First-principles data

When Cs$_{2}$TaNbO$_{6}$ (Pmm2) (ε$_{biax}$ = -2.4% in the (001) plane) is calculated with WC, the theoretical band gap is 1.78 eV.
When Hf2CoPt2Si4 (Imm2) is calculated with PBE, the theoretical band gap is 0.00 eV.
We ran HSE06 on CuMnO$_{2}$ (P$\bar{1}$) (P = 10 GPa) and found that its theoretical band gap is 2.10 eV.
We ran PBE on PdPt$_{2}$Ni (Pmmm) (uniaxial [010] strain of -3.6%) and found that its theoretical band gap is 0.00 eV.
When HfSSe (P3m1) is calculated with HSE06@PBE, the theoretical band gap is 1.37 eV.
Measurements on unstrained Li2GeO3 (Cmc21) find an optical gap of 6.0 eV. When lithium metagermanate (Li$_{2}$GeO$_{3}$) (Cmc2$_{1}$) (ε$_{biax}$ = -0.8% in the (001) plane) is calculated with PBE+D3, the theoretical band gap is 3.79 eV.
When KLaTi$_{2}$O$_{6}$ (Amm2) is calculated with PBE0, the theoretical band gap is 4.14 eV.
When Cd2In3GaO8 (R-3m) is calculated with HSE06@PBE, the theoretical band gap is 2.34 eV.
We ran HSE06@PBE on Al$_{2}$AsSb (C222) (-4.5% uniaxial deformation along [100], cell otherwise fixed) and found that its theoretical band gap is 1.48 eV.
When Mg2ReB6 (P6/mmm) is calculated with PBEsol, the theoretical band gap is 0.00 eV.
In the lab, Cu (Fm-3m) shows a band gap of 0 eV (a metal, no gap). We ran PBE on bcc copper and found that its theoretical band gap is 0.00 eV.
We ran LDA on Nb$_{3}$VC$_{2}$ (P3m1) (shear strain of +4.5% between the [1$\bar{1}$00] and [11$\bar{2}$0] directions) and found that its theoretical band gap is 0.00 eV.
In experiments on ScN (Fm-3m), the band gap is 0.9 eV. We ran GW (G0W0 from PBE) on zinc-blende ScN (F-43m) and found that its theoretical band gap is 3.49 eV.
In the lab, Cs2Sn2Br3I3 (alloy, Pm-3m) shows a band gap of 1.56 eV (diffuse reflectance). When Cs$_{2}$Sn$_{2}$Br$_{3}$I$_{3}$ (Pmmm) is calculated with HSE06@PBE, the theoretical band gap is 0.92 eV.
When 2H delafossite copper(I) aluminate ((0001)-plane biaxial strain: +2.4%, cell clamped out of plane) is calculated with PBEsol, the theoretical band gap is 1.85 eV.
We ran PBE on SiGeC$_{14}$ (Imm2) (ε$_{biax}$ = +3% in the (001) plane) and found that its theoretical band gap is 1.54 eV.
When MoF (Fm$\bar{3}$m) (P = 10 GPa) is calculated with SCAN, the theoretical band gap is 0.00 eV.
When a free-standing 2D crystal of SnSSe (biaxially strained in plane by +1%) is calculated with PBEsol, the theoretical band gap is 0.97 eV.
When anhydrite (calcium sulphate) (ε$_{biax}$ = +1% in the (100) plane) is calculated with optB88-vdW, the theoretical band gap is 5.64 eV.
When InB3N4 (Imm2) is calculated with r2SCAN+D3(BJ), the theoretical band gap is 0.26 eV.
We ran HSE06@PBE on a free-standing 2D crystal of WMoSe$_{4}$ and found that its theoretical band gap is 2.00 eV.
We ran HSE06@PBE on tetragonal CsAuCl3 perovskite (I4/mmm) (+2.4% uniaxial strain along [001], other dimensions held) and found that its theoretical band gap is 1.17 eV.
In the lab, unstrained SnS (orthorhombic, Pnma) shows a band gap of 1.1 eV (approximate). We ran GW (G0W0 from PBE) on SnS (Pnma) (-2% uniaxial strain along [001]) and found that its theoretical band gap is 0.77 eV.
When HfZrCrN3 (P3m1) (+0.75% uniaxial strain along [1-100]) is calculated with HSE06, the theoretical band gap is 0.00 eV.
In the lab, BaTiO3 (tetragonal, P4mm) shows a band gap of 3.3 eV. When rhombohedral barium titanium oxide is calculated with HSE06, the theoretical band gap is 4.04 eV.
In the lab, CdS (F-43m) shows a band gap of 2.4 eV (zincblende, 300 K, direct). We ran GW (G0W0 from PBE) on zinc-blende CdS (F-43m) and found that its theoretical band gap is 1.79 eV.
We ran HSE06@PBE on a free-standing 2D crystal of ZrHf$_{3}$S$_{8}$ and found that its theoretical band gap is 2.19 eV.
We ran r2SCAN on HfZr$_{3}$Ti$_{2}$N$_{6}$ (Amm2) ((001)-plane biaxial strain: +3%, cell clamped out of plane) and found that its theoretical band gap is 0.00 eV.
When AlGaB2N4 (Amm2) (+1% uniaxial strain along [001]) is calculated with r2SCAN, the theoretical band gap is 3.59 eV.
When TiMoRe$_{2}$ (Fm$\bar{3}$m) is calculated with revPBE, the theoretical band gap is 0.00 eV.
We ran LDA on TiSnS$_{4}$ (P$\bar{3}$m1) and found that its theoretical band gap is 0.17 eV.
We ran LAK on Zr$_{2}$Ag (I4/mmm) (P = 4.5 GPa) and found that its theoretical band gap is 0.00 eV.